{"formula": "fluorite-type platinum dialuminide", "xc": "PBEsol", "average volume per atom [Å3/atom]": 17, "experiment": "volume = 17.20 Å³/atom (diffraction)"}
{"formula": "monoclinic zirconium(IV) chloride", "sg": "P2/c", "case": "-3.6% isotropic strain within the (001) plane", "xc": "PBE+D3(BJ)", "remark": "without LO-TO splitting", "highest phonon wavenumber at q = 0 (without LO–TO splitting) [cm^-1]": 398}
{"formula": "monoclinic ordered Ge0.25Si0.75", "sg": "P2/m", "case": "+2.4% isotropic strain within the (001) plane", "xc": "PET-MAD-S 1.6 (machine-learned potential)", "E_strain [meV/atom]": 13.37, "⟨σ_∥⟩ (tension positive) [GPa]": 4.169}
{"formula": "TaSnSe4", "sg": "P-3m1", "case": "+3% biaxial strain in the (0001) plane", "xc": "r2SCAN", "density of electronic states g(E) within roughly 0.2 eV on either side of the Fermi level [states/eV per atom]": 0.383}
{"formula": "tetragonal ordered Li0.8Na0.2F", "sg": "I4/mmm", "xc": "PBEsol", "second-order elastic constant C33 [GPa]": 121.4, "second-order elastic constant C44 [GPa]": 44.67}
{"formula": "orthorhombic AlB3N4", "sg": "Imm2", "case": "under 1 GPa pressure", "xc": "PBE+D3(BJ)", "average volume per atom [Å3/atom]": 10}
{"formula": "trigonal ordered In0.5Ga0.5P0.5Sb0.5", "sg": "P3m1", "case": "+1.2% isotropic strain within the (0001) plane", "xc": "MACE-MPA-0+D3(BJ) (machine-learned potential)", "remark": "without LO-TO splitting", "highest phonon wavenumber at q = 0 (without LO–TO splitting) [cm^-1]": 326}
{"formula": "trigonal ordered Sn0.125Ge0.75Si0.125", "sg": "P3m1", "xc": "r2SCAN+rVV10", "remark": "doubtful: it includes the strain energy of another functional's geometry", "ΔH_f [eV per atom]": 0.1}
{"formula": "monoclinic ordered Hf0.5Ti0.5O2", "sg": "C2/m", "xc": "PBEsol", "shortest Ti–X distance (X in the first shell) [Å]": 1.876, "first-shell Ti bond distance (max.) [Å]": 2.153}
{"formula": "LaB6", "sg": "Pm-3m", "case": "at 6 GPa", "xc": "LDA", "calculated E_gap [eV]": 0.0}
{"formula": "orthorhombic ordered Hf0.5Zr0.5O2", "sg": "Pmmn", "case": "-0.75% isotropic strain within the (001) plane", "xc": "r2SCAN", "remark": "doubtful", "m_h* (harmonic average over directions) [m_e]": 1.244}
{"formula": "trigonal NbW3S2Se6", "sg": "P3m1", "xc": "rev-vdW-DF2", "density of electronic states g(E) within roughly 0.4 eV on either side of the Fermi level [states/eV per atom]": 0.248}
{"formula": "orthorhombic Fe3Pd5", "sg": "Pmm2", "xc": "MACE-MPA-0 (machine-learned potential)", "ΔH_f [eV per atom]": -0.1}
{"formula": "monoclinic Zr2TiMoSi8", "sg": "P2", "xc": "PET-OMat-S (machine-learned potential)", "wavenumber of the lowest-lying optical phonon at the Brillouin zone centre (negative if imaginary) [cm^-1]": 158.1}
{"formula": "tetragonal strontium dicarbide", "sg": "I4/mmm", "xc": "AM05", "average volume per atom [Å3/atom]": 19, "experiment": "volume = 19.09 Å³/atom (diffraction)"}
{"formula": "rhombohedral LiSbS3", "sg": "R3c", "xc": "HSE06@PBE", "calculated E_gap [eV]": 1.1}
{"formula": "MgAgAs-type LuNiSb", "xc": "WC", "calculated smallest direct gap [eV]": 1.246}
{"formula": "monoclinic ordered In0.75Ga0.25N", "sg": "Cm", "xc": "PBE", "shortest In–X distance (X in the first shell) [Å]": 2.134, "first-shell In bond distance (max.) [Å]": 2.223}
{"formula": "orthorhombic ordered In0.5Ga0.5Se0.75Te0.125S0.125", "sg": "Amm2", "case": "-1% [010] uniaxial strain", "xc": "PBE", "calculated E_gap [eV]": 0.0}
{"formula": "ordered Hf0.5Ti0.5SeTe", "case": "nanosheet", "xc": "PBEsol", "remark": "doubtful", "density of electronic states g(E) within roughly 0.2 eV on either side of the Fermi level [states/eV per atom]": 0.260}
{"formula": "tetragonal ordered Cd0.6Zn0.4O", "sg": "I4/mmm", "case": "in the Mg3Zn2O5 lattice", "xc": "PBEsol", "remark": "doubtful: the gap is so narrow that the bands may be crossed or inverted", "calculated E_gap [eV]": 0.1, "experiment": "Cd0.6Zn0.4O (alloy, Fm-3m): optical gap = 3.0 eV (film, Transmission and reflection)"}
{"formula": "Ti3NiSi8", "sg": "Pm-3m", "xc": "MACE-MPA-0 (machine-learned potential)", "wavenumber of the lowest-lying optical phonon at the Brillouin zone centre (negative if imaginary) [cm^-1]": -120.8}
{"formula": "hexagonal AgTiAl2", "sg": "P-6m2", "case": "in the AgCuAl2 lattice", "xc": "AM05", "density of electronic states g(E) within roughly 0.2 eV on either side of the Fermi level [states/eV per atom]": 0.500, "avg. Fermi velocity v_F [10⁵ m/s]": 4.004}
{"formula": "trigonal CoZn5O6", "sg": "P3m1", "xc": "PBEsol", "remark": "doubtful", "density of electronic states g(E) within roughly 0.4 eV on either side of the Fermi level [states/eV per atom]": 0.182, "electron spin polarization in an energy window around E_F [%]": -81.54}